{"formula": "Co5Al", "sg": "C2/m", "xc": "r2SCAN", "magnetization M [μB/atom]": 1.5}
{"formula": "Mn2Tl3LiBr9", "sg": "P-3m1, No. 164", "xc": "r2SCAN+U+rVV10", "magnetization M [μB/atom]": 0.6}
{"formula": "Pd12Pt3Au", "sg": "P4/mmm", "xc": "r2SCAN", "magnetization M [μB/atom]": 0.3}
{"formula": "C16H20CoN14", "sg": "P-1", "xc": "r2SCAN+rVV10", "magnetization M [μB/atom]": 0.1}
{"formula": "orthorhombic Cr3C2", "xc": "r2SCAN", "magnetization M [μB/atom]": 0.0}
{"formula": "LiCrGeO4", "sg": "Imma", "xc": "r2SCAN+U", "magnetization M [μB/atom]": 0.0}
{"formula": "NbMn2S6", "sg": "C2/m, No. 12", "xc": "r2SCAN+rVV10", "magnetization M [μB/atom]": 0.6}
{"formula": "TlNiIO6", "sg": "P312", "xc": "r2SCAN", "magnetization M [μB/atom]": 0.0}
{"formula": "Ni8Ca3Sr", "sg": "R3m, No. 160", "xc": "r2SCAN", "magnetization M [μB/atom]": 0.1}
{"formula": "Fe6Si5", "sg": "C2/m, No. 12", "xc": "r2SCAN", "magnetization M [μB/atom]": 1.0}
{"formula": "Cu2NaH3S2O10", "sg": "C2/m, No. 12", "xc": "r2SCAN", "magnetization M [μB/atom]": 0.0}
{"formula": "NaLiNbBr6", "sg": "P-31c", "xc": "r2SCAN+rVV10", "magnetization M [μB/atom]": 0.1}
{"formula": "Al4InNi15", "sg": "P4/mmm, No. 123", "xc": "r2SCAN", "magnetization M [μB/atom]": 0.2}
{"formula": "double perovskite OsLa2LiO6", "xc": "r2SCAN", "magnetization M [μB/atom]": 0.0}
{"formula": "V4SnC2As", "sg": "P-6m2", "xc": "r2SCAN", "magnetization M [μB/atom]": 0.1}
{"formula": "NbEu2Li3N4", "sg": "C2/c, No. 15", "xc": "r2SCAN", "magnetization M [μB/atom]": 1.4}
{"formula": "GaCuU", "sg": "P63/mmc, No. 194", "xc": "r2SCAN", "magnetization M [μB/atom]": 0.0}
{"formula": "Co2Sc2Si", "sg": "C2/c, No. 15", "xc": "r2SCAN", "magnetization M [μB/atom]": 0.0}
{"formula": "LaPuCl6", "sg": "P-6", "xc": "r2SCAN+U", "magnetization M [μB/atom]": 0.6}
{"formula": "Sn2PtSc8", "sg": "C2/m, No. 12", "xc": "r2SCAN", "magnetization M [μB/atom]": 0.0}
{"formula": "TiRuSn", "sg": "Pnma", "xc": "r2SCAN", "magnetization M [μB/atom]": 0.1}
{"formula": "ScFe2BiO6", "sg": "R3, No. 146", "xc": "r2SCAN+U", "magnetization M [μB/atom]": 0.0}
{"formula": "PtMgGd", "sg": "P-62m, No. 189", "xc": "r2SCAN", "magnetization M [μB/atom]": 2.5, "experiment": "net moment 2.41 μB/atom"}
{"formula": "Al2Sc13", "sg": "P-1, No. 2", "xc": "r2SCAN", "magnetization M [μB/atom]": 0.0}
{"formula": "K2ScPuO6", "sg": "Fm-3m", "xc": "r2SCAN+U", "magnetization M [μB/atom]": 0.0}
{"formula": "Yb6TeO12", "sg": "R-3, No. 148", "xc": "r2SCAN", "magnetization M [μB/atom]": 0.0}
{"formula": "Ta2CeCsO7", "sg": "P4/mmm, No. 123", "xc": "r2SCAN+U", "magnetization M [μB/atom]": 0.0}
{"formula": "Al2MnTi3", "sg": "Cmmm, No. 65", "xc": "r2SCAN", "magnetization M [μB/atom]": 0.2}
{"formula": "In2Ag5F12", "sg": "C2/m, No. 12", "xc": "r2SCAN", "magnetization M [μB/atom]": 0.0}
{"formula": "PuPa2Ca3N6", "sg": "C2/m, No. 12", "xc": "r2SCAN", "magnetization M [μB/atom]": 0.0}
{"formula": "Ce2PuN4", "sg": "Pbam", "xc": "r2SCAN", "magnetization M [μB/atom]": 0.6}
{"formula": "VLiRb2Br6", "sg": "C2/m, No. 12", "xc": "r2SCAN+U+rVV10", "magnetization M [μB/atom]": 0.0}